| crystal | space group | theory | remark | result | measured |
|---|---|---|---|---|---|
| Sr3MgGa2 | No. 123 | r²SCAN | - | Bader volume averaged over Sr sites 22.4 Å^3; Bader volume averaged over Mg sites 43.6 Å^3; Bader volume averaged over Ga sites 39.2 Å^3 | - |
| BaAl2Si2O8 | P21/c | r²SCAN | - | C44 46.7 GPa; C55 39.0 GPa; C66 46.1 GPa; C15 -2.7 GPa; C25 -2.5 GPa; C35 1.2 GPa | - |
| ZnMn2Cl6 | No. 15 | r²SCAN+U+rVV10 | - | cell volume per atom 22.8 Å³/atom | - |
| Ba2AcPuO6 | P21/c | HSE06 | - | calculated minimum direct band gap 3.27 eV | - |
| Li2CdMoF8 | C2/m | r²SCAN+U shifted to the HSE06 gap | - | refractive index n (λ → ∞) 1.57; high-frequency dielectric constant 2.46; refractive index n (λ = 589 nm) 1.59; zero-frequency electronic birefringence Δn(0) 0.091; Δn at 589 nm 0.102; direct-transition absorption onset at α = 1 × 10⁴ cm⁻¹ 4.87 eV | - |
| BaAu2Si2 | Fddd | r²SCAN | - | calculated E_g (with SOC) 0.00 eV | - |
| CaPd5In2 | No. 71 | r²SCAN | - | unscreened Drude plasma frequency ħω_p 4.09 eV; minimum unscreened ħω_p over polarizations 3.12 eV; energy of the lowest plasmon mode 9.03 eV; plasmonic quality factor −ε_1/ε_2 at 633 nm 0.35; absorptance averaged over the solar spectrum in the opaque limit 38 %; luminous transmittance T_lum for a 10 nm thin film 26 % | - |
| LiLaOS | No. 129 | r²SCAN shifted to the HSE06 gap | - | direct-transition absorption onset at α = 1 × 10⁴ cm⁻¹ 4.46 eV; calculated energy difference ΔE (absorption onset minus band gap) 0.29 eV; direct-transition absorption onset at α = 10 × 10⁴ cm⁻¹ 5.01 eV; direct absorption coefficient at 589 nm 0.00 per μm; theoretical maximum power conversion efficiency of a 0.5 μm thick solar cell from direct absorption 0.0 % | - |
| FeGa2GeO6 | No. 15 | r²SCAN+U | - | main component V_zz of the EFG tensor at Fe 16.9 ×10²¹ V/m²; η of the EFG at Fe 0.13; main component V_zz of the EFG tensor at Ga -5.57 ×10²¹ V/m²; η of the EFG at Ga 0.82; Ga quadrupolar coupling constant C_Q (absolute value) 23.0 MHz; highest Ga NQR frequency 12.7 MHz | - |
| Ca2Cu3Ga4 | No. 69 | r²SCAN | - | unscreened Drude plasma frequency ħω_p 5.34 eV; minimum unscreened ħω_p over polarizations 5.21 eV; energy of the lowest plasmon mode 12.97 eV; plasmonic quality factor −ε_1/ε_2 at 633 nm 0.92; absorptance averaged over the solar spectrum in the opaque limit 29 %; luminous transmittance T_lum for a 10 nm thin film 26 % | - |
| ScMgPd4Ga2 | No. 123 | r²SCAN | - | NN Mg–Pd separation 2.70 angstrom; NN Pd–Ga separation 2.70 angstrom; NN Sc–Pd separation 2.73 angstrom | - |
| L21 CeCu2In | - | r²SCAN | - | logarithmic volume derivative of the magnetic moment 1.52; hydrostatic bulk modulus 79.8 GPa | bulk modulus = 97 GPa (295 K, powder X-ray diffraction under pressure) |
| TiNb2Se6 | No. 12 | r²SCAN+rVV10 | metallic, and in good metals electrons carry most of the heat | B/G 1.46; longitudinal sound velocity v_L 3.68 km/s; transverse elastic wave velocity v_t 2.20 km/s; v_m 2.44 km/s; Debye temperature (Θ_D) 259 K; κ_ph,min 0.57 W/(m·K) | - |
| Nb5GaSi2 | I4/mcm | r²SCAN | - | real part of the relative permittivity at 633 nm 3.3; ε_2 at 633 nm 21 | - |
| NaAc3Mn2O9 | No. 164 | r²SCAN+U | - | mean local plus induced spin moment per Mn atom 3 μB | - |
| Sc4Pd5Al | P4/mmm | r²SCAN | - | L* value 73; CIELAB a* 2; b* value 20; C* (CIELAB color) 20 | - |